DFT results

When TaNaLi₂S₄ (P-42m) is calculated with GGA-PBEsol, the static relative permittivity is 3.8. When MgZn5S4Se2 (P3m1) (-1% biaxial strain in the (0001) plane) is calculated with GGA-PBEsol, the static relative permittivity is 8.9. When CdB₂PbO₆ (R-3) (+2.4% biaxial strain in the (10-10) plane, other dimensions held) is calculated with r²SCAN, the static relative permittivity is 11.7. When TiCu₄Te₂S₂ (Fmm2) is calculated with GGA-PBEsol (remark: doubtful), the static relative permittivity is 13.1. We ran r²SCAN on ordered BaTe₀.₂₅Se₀.₇₅ (R-3m) and found that its static relative permittivity is 12.2. We ran r²SCAN on GeO2 (Ibam) and found that its static relative permittivity is 6.1. Experiment gives GeO2 (P42/mnm) a static permittivity of 14.5 (single crystal, in the basal plane, infrared reflectance). When RhAgCs₂Cl₆ (P-3m1) (+2% biaxial strain in the (10-10) plane, other dimensions held) is calculated with r²SCAN, the static relative permittivity is 6.3. We ran r²SCAN+D3(BJ) on WRb₂O₂F₄ (C2/m) and found that its static relative permittivity is 8.9. When Zr₃Ca₂O₈ (C2/m) is calculated with r²SCAN, the static relative permittivity is 16.3. When ZrGeO4 (Cmmm) is calculated with GGA-PBEsol, the static relative permittivity is 24.4. When H4PbNCl3 (R3) (+1.12% shear strain between [1-100] and [0001]) is calculated with r²SCAN, the static relative permittivity is 16.2. We ran r²SCAN+D4 on AgSrAsO₄ (Cmcm) and found that its static relative permittivity is 10.2. When rubidium hafnium chloride (P-3m1) is calculated with r²SCAN, the static relative permittivity is 8.1. When Li2YO6I (R-3) (at 12 GPa) is calculated with GGA-PBEsol, the static relative permittivity is 12.4. When Al₂Se₅ (I4/m) (+1% biaxial strain in the (001) plane, other dimensions held) is calculated with r²SCAN, the static relative permittivity is 24.2. We ran GGA-PBEsol on Zn₄BeSeTe₄ (Imm2) (+1.5% biaxial strain in the (001) plane, other dimensions held) and found that its static relative permittivity is 11.5. We ran r²SCAN on TlYSe₂ (P6₃/mmc) (+2% biaxial strain in the (0001) plane) and found that its static relative permittivity is 21.8. We ran GGA-PBEsol on Pb₂BaF₆ (Immm) and found that its static relative permittivity is 24.9. When Ba₄SeS₂Te (Pmmm) is calculated with r²SCAN, the static relative permittivity is 16.2. When Ba2GeSiN4 (I-4) is calculated with GGA-PBEsol, the static relative permittivity is 19.6. When Cu2ZnSiS2Te2 (C2) is calculated with GGA-PBEsol (remark: doubtful), the static relative permittivity is 12.8. We ran r²SCAN on Sc2AlGaN4 (C2/m) (+2.4% biaxial strain in the (001) plane, other dimensions held) and found that its static relative permittivity is 48.8. When SnGeO4 (I41md) is calculated with r²SCAN+D3(BJ)-ATM, the static relative permittivity is 14.9. We ran r²SCAN on Mg₃CdS₂Te₂ (Pm) (+1.5% biaxial strain in the (001) plane, other dimensions held) and found that its static relative permittivity is 8.3.